Sr3MgGeN4 (Pnna): calculated and measured properties

### Volume
| source | value | notes |
|---|---|---|
| hybrid DFT (HSE06) | 16.32 Å³/atom | calculated |
| DFT (r2SCAN) | 16.38 Å³/atom | calculated |
| experiment | 16.37 Å³/atom | diffraction |